DFT results

Ga4Al2Sb3As3(010) slab (Cm, no. 8), 18.8 Å thick layer | PBEsol | surface energy: 0.60 J/m²
alpha-quartz GeO2(0001) slab (P3221, no. 154), 5.8 Å thick layer | LDA | calculated band gap: 1.77 eV [measured: bulk GeO2 (hexagonal, quartz type, P3121): band gap = 6.6 eV]
Zr3Cu3PdSi2 (P-62m) | LDA | density of states within about 0.4 eV of the Fermi level: 0.501 states/eV per atom
AlGaN2 (R-3m, no. 166), neutral V_N, 28-atom supercell, referenced to the pure elements | LDA (remark: doubtful: it includes the strain energy of another functional's geometry) | formation energy: 4.38 eV
Sn3Ge (P-4m2, no. 115) | GFN1-xTB (tight binding) | energy of mixing from Ge and Sn in the Fd-3m structure: -182.0 meV/atom
B3N2As(100) slab (Imm2, no. 44), 7.1 Å thick layer | PBE | surface energy: 0.26 J/m²
Zr2GeSiO8 (I-4, no. 82), neutral V_Zr (site 2 of 2), supercell size: 24 atoms | PBE | calculated widest gap near the Fermi level: 3.537 eV | calculated gap between filled and empty levels: 0.000 eV
IrCoAl2(110) slab (P4/mmm, no. 123), 8.3 Å thick layer | PBEsol | mean distance to the nearest neighbour: 2.459 Å | distance between the film's outermost nuclei: 6.390 Å | shortest distance between two atoms: 2.376 Å
W2SSe3 (P3m1, no. 156), As_Se (site 2 of 3), 1-in-12 replacement | LDA | substitution energy: 1.44 eV
willemite-II Si3N4, neutral V_Si, supercell size: 28 atoms | RPBE | net spin moment of the cell: 4 μB | largest spin moment on one atom: 0.245 μB
Ag6AsNO8 (P23, no. 195) | PBE+D3 (remark: doubtful: it includes the strain energy of another functional's geometry) | energy of mixing from Ag3AsO4 and Ag3NO4 in the P-43n structure: 12.78 meV/atom
Ga3PAs2(10-10) slab (P63mc, no. 186), 6.8 Å thick layer | HSE06@PBE | calculated smallest direct gap: 1.824 eV
SbAlSe3 (P3m1, no. 156), Ti_Sb, doped with 25% titanium | LDA (remark: doubtful: the moment doesn't fit the electron count, so bands are partly filled on this k-mesh) | net spin moment of the cell: 0.777 μB | largest spin moment on one atom: 0.585 μB
TiNbAlC (P-6m2), neutral C-on-Al antisite (next to 6 Al and 6 Ti), under +0.5% of biaxial strain in the (0001) plane, 32-atom cell, from the pure elements | PBEsol | formation energy: 3.54 eV
BaFe2PbO6 (P4/mmm), F substituting for O (6-fold site), 16.7% F | PBEsol | density of states within about 0.4 eV of the Fermi level: 0.309 states/eV per atom | spin polarisation near the Fermi level: -32.13 % | net spin moment of the cell: 6.864 μB | largest spin moment on one atom: 2.853 μB
orthorhombic SnS (Pnma, no. 62) | PBE | lattice constant a: 11.41 Å | lattice constant b: 4.015 Å | lattice constant c: 4.443 Å | density: 4.918 g/cm³ | mean distance to the nearest neighbour: 2.654 Å | shortest distance between two atoms: 2.654 Å [measured: a = 3.98, b = 4.33, c = 11.18 Å (orthorhombic layered, on the paper's own axes), density = 5.08 g/cm³ (288 to 298 K)]